- tetragonal SnHf2O2 (103) surface in I4/mmm, No. 139: r2SCAN work function φ 3.88 eV
- monoclinic Mn2CuSrO5 in P2_1/m, No. 11: r²SCAN+U largest atom-resolved magnetic moment 3.29 Bohr magnetons, magnetization 0.00 T, FM stabilisation energy against the most favourable competing order -46 meV per magnetic atom
- spinel Rh2CoO4: r²SCAN+U largest atom-resolved magnetic moment 2.48 Bohr magnetons, magnetization 0.00 T, FM stabilisation energy against the most favourable competing order -6 meV per magnetic atom [observed: ordered moment 3.11 μB (for Co, at 4 K, by neutron diffraction, on a powder)]
- trigonal WAg4Te4 in P-3m1, No. 164: r²SCAN+rVV10 calculated bandgap 0.00 eV
- hexagonal Ru7La3 in P-6, No. 174: r2SCAN formation energy per atom -0.07 eV atom⁻¹
- monoclinic Zr3ScN5 in Cm, No. 8: r2SCAN formation energy per atom -1.83 eV atom⁻¹
- monoclinic Ru5Mg in C2/m, No. 12, non-spin-polarized: r2SCAN cell volume per atom 14.3 Å³/atom
- tetragonal PtMn (110) surface in P4/mmm, No. 123: r2SCAN work function φ 4.48 eV
- orthorhombic Ga2Ru3MnMoTi in Cmme, No. 67: PBEsol shear modulus μ 104 GPa, E-modulus 272 GPa
- Ba2NiAs2 in P21/c: r2SCAN formation energy per atom -1.03 eV atom⁻¹
- tetragonal FeCuLi2O4 in I-4m2, No. 119: r²SCAN+U cell volume per atom 8.7 Å³/atom
- rhombohedral LaAlO3 in R-3c: the RPA on formation and cohesion (on r²SCAN's orbitals) random-phase-approximation (RPA) formation energy -3.64 eV atom⁻¹ [observed: formation enthalpy -1801.6 kJ/mol (perovskite, 298 K)]
- CuO in Cccm: HSEsol calculated E_g (direct) 2.67 eV, crystal density 6.94 g/cm^3, energy relative to the most stable decomposition products 79 meV atom⁻¹ [observed: CuO (C2/c): density 6.4 g/cm³ (293 to 298 K)]
- orthorhombic CrSi in Cmcm, No. 63: r2SCAN crystal density 5.08 g/cm^3, E_coh 4.18 eV atom⁻¹, density of states at the Fermi level 0.376 per eV per atom [observed: CrSi (B20, P213): density 5.38 g/cm³]
- monoclinic Fe3CrAs3 in C2/m, No. 12: r²SCAN+rVV10 (remark: the magnetic order is undecided) largest atom-resolved magnetic moment 2.94 Bohr magnetons, magnetization 1.21 T, unsigned degree of spin polarisation at E_F 1 %, FM stabilisation energy against the most favourable competing order 0.0 meV per magnetic atom
- SiB4CO6 in F-43m: r2SCAN B_0 295 GPa